Simulation summary

compound	space group	case	method	remark	result	observed
[In(HSO₄)(H₂O)₅]2+ cation in aqueous media	-	octahedral, singlet, ligand bound by 1 sulfuryl O, protonated at sulfuryl O; ligand, in any protonation state: sulfate	B3LYP-D4/C-PCM with no outer waters	-	bond length from In to the ligand's sulfuryl O 2.188 Å; length of the shortest In–OH₂ bond 2.190 Å; greatest indium–oxygen bond length to an aqua ligand 2.206 Å	-
TaCl3 adsorbed on Si-terminated TaSi2(10-12)	-	-	optB88-vdW//rev-vdW-DF2	the same calculation in rev-vdW-DF2 missed its lab check on binding energies; the surface itself rearranges	harmonic Gibbs free energy of adsorption at 10 Pa and 200 °C -2.78 eV; harmonic Gibbs free energy of adsorption at 10 Pa and 300 °C -2.50 eV; harmonic Gibbs free energy of adsorption at 10 Pa and 400 °C -2.23 eV	-
the gas-phase dissociative ionization e⁻ + GaMe(NMe2) → Ga(NMe2) + CH3⁺ + 2 e⁻	-	-	r²SCAN-D4//ωB97X-D3(BJ)	not checked against measurements	E_th (thermochemical, 0 K) 11.25 eV	-
polar orthorhombic (Pca21) Hf0.5Zr0.5O2 with Te on 12.5% of the cation sites	-	stress-free, one quasi-random Hf14Zr14Te4O64 cell, uniform polarization reversal through the tetragonal structure	DFT-LDA	the same calculation in r2SCAN+rVV10 missed its lab check; the tetragonal structure is distorted; real films switch at far lower fields	intrinsic coercive field for forward switching, from the steepest slope of the energy path 25.4 MV/cm; intrinsic switching field from the maximum slope of the energy path, backward 32.1 MV/cm	-
NbO	Pm-3m	r2SCAN structure	DFT (PBEsol)	-	product of bulk resistivity and electron mean free path, ρ₀λ, for constant mean free path 10.3 ×10⁻¹⁶ Ω m²	-
a shorted capacitor of tetragonal (P4mm) BaTiO3 (001) between TiC(001) electrodes	-	17 cation planes thick, ending in BaO, rock-salt TiC strained to fit the film, abrupt single-domain model	RPBE on r²SCAN+rVV10 geometries	the same calculation in r2SCAN+rVV10 missed its lab check; the electrode is strained by up to 8.2%; carriers spilled into the film in r2SCAN+rVV10, so barriers and fields reflect a pinned band edge, not the interface; includes any change in the interface's bonding	change in the interfacial barrier E_C − E_F on ferroelectric switching (P away from minus toward the electrode) -0.22 eV	-
α-cristobalite SiO2(101) with 4.9 single silanols per nm²	-	N atom (in Cl3H3MoN2; bonded to 2 H and N; donating an H bond to O) of the adsorbed product of the step O-MoCl4* + N2H4 → O-MoCl3(NHNH2)* + HCl (earlier: MoCl5 binds at O-H and loses Cl as HCl), coverage 0.61 per nm²	r²SCAN+rVV10	the product may have lower forms	length of the N–H bond 1.01 Å; d(N–N) 1.33 Å; r(H···O) as hydrogen-bond donor 2.26 Å; height relative to the topmost heavy atom of the surface before adsorption 0.8 Å	-
gaseous InBr3(py)	-	name: tribromo(pyridine)indium	binary-encounter-Bethe (BEB) theory on Hartree-Fock orbitals with an ωB97M-V threshold	not checked against measurements	total ionization cross section at an incident electron energy of 10 eV 0.0566 Å²; total ionization cross section at an incident electron energy of 12 eV 1.49 Å²; total ionization cross section at an incident electron energy of 15 eV 5.40 Å²; total ionization cross section at an incident electron energy of 20 eV 11.3 Å²; total ionization cross section at an incident electron energy of 30 eV 19.2 Å²; total ionization cross section at an incident electron energy of 50 eV 25.5 Å²	-
a Si vacancy near the interface of SiO2 on Si(110)	-	8.6 Å into the Si from interface 1, at a site bonded to 4 Si	HSE06 hybrid DFT	one site in one model; this method missed its lab check	defect level (+1/0) above E_V of silicon 0.08 eV; (+1/0) charge transition level below the CBM of Si 1.05 eV; thermodynamic transition level ε(+1/0) relative to the valence band maximum of amorphous SiO₂ 3.63 eV; (+1/0) charge transition level below the CBM of amorphous SiO₂ 3.84 eV; defect level (0/-1) above E_V of silicon 0.76 eV; (0/-1) charge transition level below the CBM of Si 0.37 eV	-
trigonal Hg₇K₂	#164	-	r2SCAN meta-GGA	-	a-axis lattice constant 6.942 Å; c 6.351 Å	a = 6.718, c = 6.413 Å (Rietveld refinement of powder diffraction data)
InMe3 adsorbed on diamond(100)-(2×1), with one H on each dimer atom	-	molecular adsorption, coverage 0.99 nm⁻²	r²SCAN+rVV10	-	closest nonbonded contact between adsorbate In and surface H 2.90 Å	-
aqueous cleavage of the Si-O bond of SiH(SiH3)2-OH (a cluster model of silicon) by HF with H3O⁺	-	3 more waters included explicitly, 1 mol dm⁻³ etchant with its components already associated, proceeds associatively	PBE0-D3(BJ)/SMD//B3LYP-D4	this method missed its lab check	relative Gibbs energy of the pre-reactive complex (25 °C, separated reactants as zero) 24.0 kJ/mol; relative Gibbs free energy of TS1 (Si-F bond forming and 3 H transfers, 25 °C, separated reactants set to zero) 46.6 kJ/mol; ΔG(separated reactants → intermediate adduct) at 25 °C 28.5 kJ/mol; product-complex free energy at 25 °C, referenced to the free reactants 10.2 kJ/mol	-
reaction acac* → CH3C(CH)O* + CH3CO* on Cu(111)	-	acac: acetylacetonate	harmonic transition-state theory on optB88-vdW//rev-vdW-DF2	the same calculation in rev-vdW-DF2 missed its lab check on barriers	log10 k_f(200 °C) in s⁻¹ -2.0; log10 k_f(300 °C) in s⁻¹ 0.5; log10 k_f(400 °C) in s⁻¹ 2.2; log10 of the backward rate constant in site⁻¹ s⁻¹ at 300 °C and unit coverages 9.6	-
orthorhombic titanium monosilicide	#62	free-standing (010) slab, 0.54 nm thick,, 3 monolayers, 300 K, transport along [100]	RPBE on rescaled r²SCAN geometries	not checked against measurements	ballistic-limit G/W 1.48 G₀/nm; G_ballistic/A 0.209 ×10¹⁵ S/m²; ballistic conductance per area normalized to the bulk value 0.858; conductivity relative to bulk at the same constant relaxation time 0.573	-
Si* + MoBr₄* → SiBr* + MoBr₃* on Si-terminated tetragonal MoSi₂(112)	-	-	harmonic transition-state theory on rev-vdW-DF2	this method missed its lab check on barriers; a lower path, on which other bonds change too, may exist	log10 of the forward reaction rate per site in s⁻¹ at unit coverages and 200 °C 2.3; log10 of the forward reaction rate per site in s⁻¹ at unit coverages and 300 °C 4.1; log10 of the forward reaction rate per site in s⁻¹ at unit coverages and 400 °C 5.3	-
the gas-phase dissociative electron attachment e⁻ + MoCpMe → MoMe + Cp⁻	-	-	B2GP-PLYP-D3(BJ)//ωB97X-D3(BJ)	not checked against measurements	E_th (thermochemical, 0 K) 1.70 eV	-
a-InGaZnO (In:Ga:Zn = 10:1:1)	-	O atom (bonded to 4 In; 3.12 Å from the defect) at an O vacancy (charge +2; the missing O was bonded to 3 In and 1 Zn; nearest metals In at 2.5 Å, In at 2.5 Å, In at 2.6 Å, Zn at 2.7 Å and In at 3.3 Å)	HSE06 on r²SCAN geometries	such values missed their lab check; a learned potential made the glass	NQCC C_Q for ¹⁷O -2.21 MHz	-
adsorbed Ir(CF₃C(O)CC(CF₃)O) on Ir(111)	-	-	rev-vdW-DF2	this method missed its lab check	formation energy w.r.t. Ir(s) + H₂O(g) + CH₄(g) + HF(g) + H₂(g) 10.43 eV	-
P solute at the fcc Rh Σ3 (112)[11̄0] STGB	-	interstitial, 1.41 solute atoms/nm²	r²SCAN + Landauer transport	this method missed its lab check on pure metals' clean boundaries; may not be converged	segregation-induced change in GB specific resistance -0.009 fΩ m²; Sharvin-corrected specific resistance 0.359 fΩ m²; average electron reflection coefficient 45.3 %; area-normalised Landauer conductance, G/A 1.264 ×10¹⁵ S/m²	-
bare (100) surface of TiN	-	ordered monolayer of the phosphonic acid C10H6F17O3P (R-PO(OH)2 → RPO3* + H2, R = 1H,1H,2H,2H-perfluorodecyl), coverage 3.74 molecules nm⁻², 2 per surface cell	rev-vdW-DF2	not checked against measurements	grafting energy per molecule from the vapour onto the ungrafted surface (favourable when negative) -3.58 eV; SAM formation energy per area vs the unfunctionalized surface and gas-phase precursor (favorable when negative) -13.4 eV/nm²; substrate workfunction (WF) before SAM deposition 3.18 eV	-
gaseous SnF4(SMe2)⁻	-	doublet, anion of: (dimethyl sulfide)tetrafluorotin	ωB97X-D3(BJ)	-	energy of zero-point vibrations 2.296 eV	-
cubic scandium trialuminide	#221	vacancy-assisted Fe migration, substitutional on the Al site, paired with V_Al	r2SCAN meta-GGA	-	net Bader charge of the Fe atom in the transition state -0.86 e; magnetic moment of Fe at the transition state 2.94 μB; defect relaxation volume in the saddle-point configuration 0.0 Å³; d_min(Fe-Al) at the TS 2.45 Å; d_min(Fe-Sc) at the TS 2.78 Å	-
bare TiN(100) versus amorphous Si3N4 with 4.3 NH2 and 4.3 NH per nm²	-	initial uptake of TiCl4 after the inhibitor acetic acid (100 Pa; a layer with a one-molecule gap in each cell wherever it stays), precursor at 10 Pa	transition-state theory on r²SCAN+rVV10 (no better than guessing on published processes)	this method missed its lab check on sticking probabilities; first steps on ideal surfaces, not a film's selectivity; one patch of a glass that a learned potential made; the slab has a lower form; this approach missed its lab check on selectivity; uptake on TiN(100) is rough	log₁₀ of the uptake-rate ratio of TiN(100) to Si₃N₄ at 150 °C 0.0	-
the aqueous cleavage of the Si-O bond of Si(OH)2F-OSi(OH)3 (a cluster model of SiO2) by H2PO4⁻	-	3 further explicit waters, etchant at 1 mol/L, associative path	ωB97M-V/C-PCM//B3LYP-D4	this method missed its lab check; the change with temperature is unreliable	log10 k (Eyring, per bond, k in s⁻¹, 80 °C, 1 M etchant) 4.5; log10 k (Eyring, per bond, k in s⁻¹, 160 °C, 1 M etchant) 5.9	-
gaseous AlMe3	-	name: trimethylaluminium (TMA)	ωB97M-V//ωB97X-D3(BJ)	-	ΔE_relax (cation, neutral geometry → cation geometry) -0.86 eV	-
gas-phase dissociative ionization e⁻ + HfCp(NH2)3 → HfCp(NH2)2⁺ + NH2 + 2 e⁻	-	-	PBE0-D3(BJ)//ωB97X-D3(BJ)	not checked against measurements	E_th (thermochemical, 0 K) 9.74 eV	-
V_O in a-Ga₂O₃	-	averaged over sites	DD-PBE0	a learned potential made the glass; not checked against measurements	minimum activation energy for a single vacancy jump, charge state +2 0.61 eV	-
low-density amorphous InGaZnO₄ (5.24 g/cm³)	-	Zn atom (bonded to 3 O at 1.85 to 1.91 Å), quenched sample no. 3, free of defects	LAK on r²SCAN geometries	such values missed their lab check; a learned potential made the glass	⁶⁷Zn quadrupole coupling C_Q (eQV_zz/h) 54.7 MHz	-
splitting of Si₂H₆* into 2 SiH₃* on the IrSi(011) slab terminated by Si atoms (axes ordered b < a < c)	-	-	optB88-vdW//rev-vdW-DF2	the same calculation in rev-vdW-DF2 missed its lab check; it probably has a faster way to split; only an estimate, as no saddle converged; further bonds break past the saddle	reaction barrier measured from the adsorbed reactant 0.76 eV; E_a,app (from the gas-phase reactant) 0.29 eV	-
gas-phase dissociative electron attachment e⁻ + SiF4(NHMe2) → SiF4⁻ + HNMe2	-	-	ωB97M-V//ωB97X-D3(BJ)	not checked against measurements	E_th (thermochemical, 0 K) 0.91 eV	-
a free-standing (101) film of 6 cation layers cut from tetragonal (P42/nmc) Hf0.5Zr0.5O2	-	indexed on a 3.6 × 3.6 × 5.2 Å cell, Hf and Zr in alternate planes, bare, doped with 2 N for O and 1 O vacancy per 45 Å² cell, dopants in the outermost cation layer	r²SCAN+rVV10	not checked against measurements; the doped film is only metastable	energy of solution of nitrogen from NH₃, releasing H₂O 2.663 eV per N; change in vacuum-level discontinuity on dopant incorporation (surface near the dopants minus remote surface) 0.22 eV	-
reaction MoH2(Cp)* → MoH2* + (Cp)* on Mo/N-terminated β-Mo2N(001)	-	-	rev-vdW-DF2	this method puts whole depositions too far uphill	Δ_rE for separately adsorbed species 0.61 eV	-